Computed values

Formula & Symmetry & System & Method & Remark & Result & experiment \\
\hline
Ti3W9Al4 & C2 & - & PBE & - & lattice constant a 7.084 Å; lattice constant b 7.104 Å; lattice constant c 9.988 Å; density 12.60 g/cm³; mean distance to the nearest neighbour 2.564 Å; β of the conventional cell 90.16 ° & - \\
wurtzite InBi & - & - & HSE06 & - & theoretical band gap 0.00 eV & - \\
ordered Cd0.5Hg0.5Te & P-4m2 & +2% uniaxial strain along [100], other dimensions held & HSE06 & - & theoretical band gap 0.47 eV & - \\
Ga3As2Bi & I-4m2 & - & LDA & - & formation energy -0.16 eV per atom & - \\
BeTeO4 & I-4 & - & r2SCANh & - & theoretical smallest direct gap 4.668 eV & - \\
YScIn2N4 & R3m & - & PBEsol & - & lattice constant a 3.314 Å; lattice constant c 31.90 Å; density 6.886 g/cm³; mean distance to the nearest neighbour 2.310 Å & - \\
LiNbO3 & Amm2 & - & PBEsol & without LO-TO splitting & highest zone-center phonon frequency 710 cm⁻¹ & LiNbO3 (R-3): highest zone-centre phonon = 738 cm⁻¹ (powder, Raman scattering) \\
GaSbBN3 & P3m1 & - & PET-OMAD-S (machine-learned potential) & without LO-TO splitting & highest zone-center phonon frequency 957 cm⁻¹ & - \\
LaYAl2O6 & I-42m & -1% biaxial strain in the (001) plane & optB86b-vdW & - & hole mass (harmonic mean over directions) 1.032 m_e & - \\
LaTaO4 & P2/c & - & MACE-MPA-0+D3(BJ) (machine-learned potential) & - & formation energy -3.47 eV per atom & - \\
V2MoNiSi2 & R3m & - & PBEsol & - & formation energy -0.15 eV per atom & - \\
HfMnCo & Imma & - & r2SCAN & not the ground state; doubtful: it includes the strain energy of another functional's geometry & formation energy -0.20 eV per atom & - \\
HfZrS2Se2 & P3m1 & - & LDA+SOC & - & volume 22.2 Å³ per atom & - \\
Sr2TiGeO6 & Fm-3m & - & r2SCAN & - & bulk modulus 194 GPa & - \\
ordered In0.75Ga0.25Se & - & atomically thin sheet & HSE06@PBE & doubtful & electron affinity 3.94 eV & - \\
SiTe3O & Cm & - & rev-vdW-DF2 & - & density 5.440 g/cm³; mean distance to the nearest neighbour 2.436 Å; lattice constant a 15.21 Å; lattice constant b 3.690 Å; lattice constant c 9.697 Å; β of the conventional cell 106.8 ° & - \\